First-principles data

The (111) facet of PbF2 (lead fluoride) in Fm-3m, cubic (10.2 Å film) was studied in PBEsol, where its conduction band minimum below the vacuum level equals 2.44 eV.
An As dopant on a S site in ordered Ge0.5Si0.5S2 in I-4, tetragonal (1 in 20) was studied in LDA (remark: doubtful: it includes the strain energy of another functional's geometry), where its energy of substitution equals 2.01 eV.
The (110) surface of TiNbCN in P4/mmm (4.3 Å film) was studied in PBEsol, where its density of states within about 0.2 eV of the Fermi energy equals 0.406 states/eV per atom.
The neutral Mg vacancy (site 3 of 3) in Mg5Zn2O7 (magnesium zinc oxide) in C2/m, monoclinic (42-atom cell, from the pure elements) was studied in revTPSS (remark: doubtful: it includes the strain energy of another functional's geometry), where its formation energy equals 7.75 eV.
Measurements on FeSe (P4/nmm) find a work function of 5.05 eV (on the (001) face, by laser photoemission, on a cleaved crystal). A 2D form of FeSe (iron selenide) in P4/nmm, tetragonal (1 layer) was studied in rev-vdW-DF2 (remark: doubtful), where its work function Φ equals 4.53 eV.
Within LDA, a (110) film of ScS (about 9 Å thick, with Pb for the outermost Sc) is found to have a density of states within about 0.2 eV of the Fermi energy of 0.386 states/eV per atom.
When SiO2 (amorphous) is measured, the formation enthalpy is -903.49 kJ/mol (298.15 K). SiO2 in Pna21, orthorhombic was studied in r2SCAN, where its formation energy from the elements equals -3.02 eV/atom.
In experiments on TiO2 (P42/mnm), the volume is 10.41 Å³/atom (diffraction). Within PBE, TiO2 (titanium oxide) in P3121, trigonal is found to have an average volume per atom of 20.1 Å3/atom.
Cu4BiSb3S8 in Pm, monoclinic was studied in PET-OMAD-S (machine-learned potential), where its transverse elastic wave velocity in the polycrystal equals 2.198 km/s and its Debye temperature ΘD from the average sound velocity equals 268.1 K.
Within PBE, the (010) facet of ordered Ge0.5Si0.5O2 in Cmmm, orthorhombic (9.2 Å film) is found to have a surface energy of 1.04 J m-2.
Within PET-OMat-S (machine-learned potential), MoGeSi in P21/m, monoclinic is found to have an average volume per atom of 15.2 Å3/atom.
Within PBEsol, the (010) facet of ordered Zr0.5Ti0.5Si2 in Pmmn, orthorhombic (5.4 Å film) (remark: doubtful: it includes the strain energy of another functional's geometry) is found to have a surface energy of 1.94 J m-2.
The (110) facet of Pt (4.2 Å film) was studied in PBE, where its density of states within about 0.2 eV of the Fermi energy equals 2.687 states/eV per atom.
As measured, bulk GeO2 (rutile, P42/mnm) has a band gap of 4.68 eV (10 K, optical absorption). The (001) facet of cristobalite-type GeO2 in P41212, tetragonal (14.4 Å film) was studied in SCAN, where its theoretical min. direct gap equals 2.689 eV.
Within PBE+D3(BJ), a 2D form of VSn3S8 (vanadium tin sulfide) in P-3m1, trigonal (2 layers) (remark: doubtful: the cells may differ in a second way, such as a distortion that only some of them made, so their differences needn't come from the stated change) is found to have a work function Φ of 6.05 eV.
The (010) facet of intermetallic Ga3Sn in Cm, monoclinic (10.5 Å film) was studied in PBE+D3(BJ), where its density of states within about 0.2 eV of the Fermi energy equals 0.242 states/eV per atom.